First-principles data

We ran DFT (PBEsol) on La2MgSnO6 (P4/mmm) and found that its volume is 13 Å³/atom.
We ran DFT (r2SCAN) on L1₁-ordered PtCu and found that its volume is 14 Å³/atom.
When ilmenite-type LiTaO3 (R-3) is calculated with DFT (PBE), the volume is 12 Å³/atom. Measurements on LiTaO3 (R3c) find a volume of 10.57 Å³/atom (293 K, diffraction).
When SrSbSe2F (P4/nmm) (-2.4% biaxial strain in the (001) plane) is calculated with r2SCAN+D3(BJ), the volume is 23 Å³/atom.
We ran DFT (PBE) on lanthanum titanium iron oxide (La3Ti2FeO9) (P4/mmm) (at 16 GPa) and found that its volume is 11 Å³/atom.
We ran GFN1-xTB (tight binding) on Sn4Si3C (Pm) and found that its volume is 19 Å³/atom.
We ran CHGNet 0.3.0 (machine-learned potential) on Fe5Co2MnNi2 intermetallic (P4/mmm) and found that its volume is 11 Å³/atom.
We ran DFT (PBEsol) on potassium lanthanum tin oxide (KLaSn2O6) (P4/mmm) and found that its volume is 13 Å³/atom.